First-principles data

Calculations on CdHgTe2 (P3m1) (P3m1 order with 25% unlike pairs) with SCAN (remark: doubtful: it includes the strain energy of another functional's geometry) yield an energy measured from that of the P3m1 ordering with an unlike-pair fraction of 38% of -1.003 meV atom⁻¹.
With PBE, we obtain for Ir5CoAl6 (Cmmm) a cell parameter a of 4.241 Å, a b lattice parameter of 12.73 Å, a c of 5.971 Å, a crystal density of 12.18 g/cc and an avg. NN distance rNN of 2.563 Å.
With WC, we obtain for ZrSi5C3Ge3 (P3m1) a density of states within about 0.4 eV of the Fermi energy of 0.243 states/eV per atom.
With PET-OMat-S (machine-learned potential), we obtain for Pt2Ni3Ge2Si3 (P3m1) (at 3 GPa) a V/N of 15.1 Å3/atom.
Calculations on La3Ag3Si2Ge (P-6) (+1% biaxial strain in the (0001) plane) with r2SCAN yield a calculated band gap of 0.00 eV.
Calculations on Pt6Ge2Si (P-6) with PBE yield a density of states within about 0.2 eV of the Fermi energy of 0.211 states/eV per atom.
Calculations on Sc2CS (P3m1) (-2.25% biaxial strain in the (0001) plane) with GW (G0W0 from PBE) yield a calculated band gap of 1.88 eV.
With PBEsol, we obtain for SrSnZr2O6 (P4/mmm) (at 4 GPa) a V/N of 13.8 Å3/atom.
Calculations on rutile GeO2 (P42/mnm) (+2.25% biaxial strain in the (001) plane, other dimensions held) with rSCAN yield a calculated band gap of 1.36 eV. When unstrained GeO2 (rutile, P42/mnm) is measured, the band gap is 4.68 eV (10 K, optical absorption).
With PBEsol, we obtain for GeSiO4 (Cmmm) (+1.5% uniaxial strain along [100], other dimensions held) a calculated lowest direct band-gap energy E_dir of 2.888 eV.
With LDA, we obtain for Be2PI (P3m1) a lowest Γ-point phonon frequency excluding acoustic modes (imaginary reported as negative) of 68.73 cm^-1.
With PBEsol+D3, we obtain for Zn2In2O5 (P63/mmc) (+3% biaxial strain in the (0001) plane, other dimensions held) an elastic strain energy of 25.38 meV atom⁻¹ and an average of the two in-plane principal stresses (tension taken as positive) of 9.766 GPa.
With PBE, we obtain for Ag2ZnO2 (P21/c) (on the lattice of Na2ZnO2) a calculated band gap of 0.00 eV.
With LDA, we obtain for Ca2AsCl (P3m1) (remark: without LO-TO splitting) a highest Γ-point phonon frequency of 264 cm^-1.
Calculations on Hf2CN (R-3m) with PBE yield a V/N of 12.2 Å3/atom.
Calculations on NbZrN2 (P-6m2) with PBEsol yield a V/N of 11.1 Å3/atom.